InSeO3Cl (P21/m, monoclinic) / DFT-PBEsol / volume: 18.0 Å³/atom
SnCu<sub>4</sub>Mg<sub>3</sub> (I4/mmm) / DFT-HSE06 / volume: 15.9 Å³/atom
Pt<sub>3</sub>Pd<sub>3</sub>Co (R3m), magnetic moments reversed on every other (11-20) plane / DFT-PBEsol / volume: 14.3 Å³/atom
HfFe2In (P4/mmm) / DFT (LDA) / volume: 14.1 Å³/atom
Rb3ReH6 (Fm-3m) / DFT-r2SCAN / volume: 17.5 Å³/atom
BaSrCaFeO6 (P4/nmm) / DFT-PBEsol / volume: 13.2 Å³/atom
ZnAgAs (P6<sub>3</sub>mc) / WC / volume: 19.8 Å³/atom
ZnIrBa<sub>2</sub>O<sub>6</sub> (Fm-3m) / WC / volume: 13.1 Å³/atom
AgCsS<sub>3</sub> (C2/c), (001) plane strained biaxially by -1% / DFT-HSE06 / volume: 30.4 Å³/atom
Al<sub>4</sub>Fe<sub>3</sub>Mn<sub>2</sub> (P-3m1), under an applied pressure of 12 GPa / DFT-PBEsol / volume: 11.1 Å³/atom
GaRu<sub>2</sub>La (Cmcm) / DFT-PBEsol / volume: 19.4 Å³/atom
Hg2SnS2Te (P3m1) / DFT-PBEsol / volume: 23.4 Å³/atom
Zn<sub>4</sub>Hg<sub>2</sub>S<sub>3</sub>Se<sub>3</sub> (P3m1) / DFT-PBEsol / volume: 22.8 Å³/atom
ordered NaTaSe<sub>1.5</sub>S<sub>0.5</sub> (P3m1), (0001) plane strained biaxially by +1% / DFT-PBEsol / volume: 19.5 Å³/atom
Ga<sub>2</sub>Pt<sub>4</sub>TaSc (P-6m2) / DFT-HSE06 / volume: 16.6 Å³/atom
CoTi (Pm-3m) / BEEF-vdW / volume: 13.3 Å³/atom
C<sub>8</sub>H<sub>5</sub>FN<sub>4</sub> (P-1), under an applied pressure of 3 GPa / r2SCAN+D3(BJ) / volume: 8.6 Å³/atom
ZnSr<sub>2</sub>O<sub>3</sub> (P-3m1) / DFT-r2SCAN / volume: 14.4 Å³/atom
NiCo<sub>4</sub>Ir<sub>3</sub> (P4mm) / DFT-PBEsol / volume: 11.8 Å³/atom
Ru3CuGa4 (R-3m), at 8 GPa / MACE-MPA-0 (machine-learned potential) / volume: 13.3 Å³/atom
CoNi<sub>3</sub> (P6<sub>3</sub>/mmc), (0001) plane strained biaxially by -2.4% / EAM (force field) / volume: 10.6 Å³/atom
HfZnLaAs<sub>3</sub> (P2<sub>1</sub>/m), -1.2% axial strain in the [001] direction / DFT-PBEsol / volume: 21.9 Å³/atom
NbAuGa (P-6m2) / DFT-r2SCAN / volume: 16.7 Å³/atom
WMg<sub>3</sub>N<sub>4</sub> (I-42m) / MACE-MPA-0 (machine-learned potential) / volume: 13.3 Å³/atom
Ti<sub>2</sub>Se (P6<sub>3</sub>/mmc) / PET-MAD-S 1.6 (machine-learned potential) / volume: 17.4 Å³/atom; vs lab value: Ti2Se (Pnnm): volume = 16.46 Å³/atom (diffraction)
Co5Pd3 (R3m), at 5 GPa / EAM (force field) / volume: 12.4 Å³/atom
LaAgAsF (P4/nmm) / DFT-PBEsol / volume: 18.5 Å³/atom
BaSrZr3O8 (Cm) / DFT-PBEsol / volume: 15.7 Å³/atom
BiGaSe<sub>2</sub>Te (P3m1), (0001) plane strained biaxially by -0.8% / r2SCAN+D3(BJ) / volume: 26.6 Å³/atom
AgLi<sub>3</sub>I<sub>4</sub> (Amm2) / PET-OMat-S (machine-learned potential) / volume: 34.1 Å³/atom
MoV<sub>2</sub>O<sub>8</sub> (C2/m), under an applied pressure of 6 GPa / DFT-PBEsol / volume: 12.0 Å³/atom; vs lab value: MoV2O8 (Cmm2) at ambient pressure: volume = 13.18 Å³/atom (diffraction)
PbSnO3 (P4mm) / optB86b-vdW / volume: 13.9 Å³/atom; vs lab value: PbSnO3 (Fd-3m): volume = 15.39 Å³/atom (diffraction)